1. tetragonal TiHfC2 (P4/mmm, no. 123): DFT (PBEsol) crystal density 9.315 g/cm³, mean nearest-neighbour distance 2.230 Å, mean Ti–neighbor distance (6 nearest neighbors) 2.235 Å, mean Hf–neighbor distance (6 nearest neighbors) 2.235 Å
2. tetragonal Ru2CaP2 (I4/mmm, no. 139): DFT (PBEsol) crystal density 6.456 g/cm³, mean nearest-neighbour distance 2.478 Å, a-axis lattice constant 4.030 Å, c lattice constant 9.635 Å, mean distance d_avg of the 4 nearest atoms from the Ru site 2.319 Å; vs expt.: a = 4.044 Å (122-type tetragonal, powder XRD)